CaMn$_{2}$O$_{8}$ in No. 164 by HSE06+D3 (remark: doubtful: it relaxed to a cell whose proportions differ from the given one's by over 8%) -> calculated E$_{g}$ (direct) 3.191 eV
Fr6Se2IBr in P-6m2, +1% biaxial strain in the (0001) plane by TASK -> calculated E$_{g}$ (direct) 3.720 eV
ordered Sr$_{0.5}$Ca$_{0.5}$S in No. 166 by PBEsol+D3 -> calculated E$_{g}$ (direct) 2.865 eV
NSe$_{2}$O in No. 2 by HSE06+D3(BJ) -> calculated E$_{g}$ (direct) 2.138 eV
Sr$_{5}$SeS$_{3}$Te in No. 8 by RS-DDH -> calculated E$_{g}$ (direct) 3.781 eV
RhPSe in No. 198 by LAK -> calculated E$_{g}$ (direct) 1.887 eV
Pb$_{3}$ZnSTe$_{2}$Se in No. 6, uniaxial [001] strain of -2.4% by TASK -> calculated E$_{g}$ (direct) 1.736 eV
MgTl$_{2}$Se$_{4}$ in No. 166 by r2SCAN+rVV10 -> calculated E$_{g}$ (direct) 0.188 eV
ScInAlN$_{3}$ in No. 156, +1% biaxial strain parallel to (0001) by QSGW -> calculated E$_{g}$ (direct) 4.040 eV
W$_{2}$SO$_{5}$ in No. 99, +1% biaxial strain parallel to (110) by r2SCAN+rVV10 (remark: doubtful: it relaxed to a cell whose proportions differ from the given one's by over 8%) -> calculated E$_{g}$ (direct) 0.948 eV
trigonal elemental selenium in No. 152, +1.6% biaxial strain parallel to (11$\bar{2}$0) by rev-vdW-DF2 -> calculated E$_{g}$ (direct) 0.443 eV; vs experiment: unstrained Se (P3221): smallest direct gap = 1.95 eV (at an unstated temperature)
Li$_{2}$MgZnH$_{6}$ in No. 146, P = 12 GPa by r2SCAN+D4 -> calculated E$_{g}$ (direct) 3.907 eV
GaBr2I in C2/m, at 1 GPa by LDA -> calculated E$_{g}$ (direct) 2.314 eV
Rb$_{2}$Ga$_{2}$SiGe in No. 187, +1% biaxial strain parallel to (0001) by HSE06 -> calculated E$_{g}$ (direct) 0.774 eV, strain-induced change in total energy 2.314 meV/atom, direction-averaged in-plane stress σ$_{ip}$ (positive for tension) 1.210 GPa
Sc$_{2}$O$_{2}$S (scandium oxysulphide) in No. 164, uniaxial [0001] strain of -1.5% by GW (G0W0 from PBEsol) -> calculated E$_{g}$ (direct) 4.327 eV
SrPb$_{3}$S$_{4}$ in No. 166, uniaxial [1$\bar{1}$00] strain of +1% by HSE06 -> calculated E$_{g}$ (direct) 1.456 eV, strain-induced change in total energy 0.564 meV/atom, σ (uniaxial, tension positive) 0.676 GPa
Rb$_{3}$VO$_{4}$ (rubidium orthovanadate) in No. 121 by r2SCANh -> calculated E$_{g}$ (direct) 4.646 eV
ScInSb$_{2}$S$_{6}$ in No. 160, +1.5% biaxial strain parallel to (0001) by LDA -> calculated E$_{g}$ (direct) 0.669 eV
Hf$_{3}$S$_{2}$Se$_{3}$Te in No. 8 by HSE06+D3(BJ) -> calculated E$_{g}$ (direct) 0.746 eV
K$_{2}$Li$_{2}$HfTe$_{4}$ in No. 21 by rev-vdW-DF2 -> calculated E$_{g}$ (direct) 1.591 eV
SnO (tin(II) oxide) in No. 31 by HSE06 -> calculated E$_{g}$ (direct) 2.764 eV; vs experiment: SnO (P4/nmm): smallest direct gap = 2.27 eV
rock-salt CdS in Fm-3m, +3% biaxial strain in the (111) plane by SCAN0 -> calculated E$_{g}$ (direct) 3.189 eV; vs experiment: unstrained CdS (wurtzite, P63mc): band gap = 2.41 eV (300 K)
corundum-type gallia, -3.6% (10$\bar{1}$0) biaxial strain, out-of-plane dimension fixed by PBEsol -> calculated E$_{g}$ (direct) 3.692 eV; vs experiment: unstrained Ga2O3 (α (corundum), R-3c): smallest direct gap = 5.3 eV
Sr$_{2}$SeI$_{2}$ in No. 164 by DD-PBE0 -> calculated E$_{g}$ (direct) 5.230 eV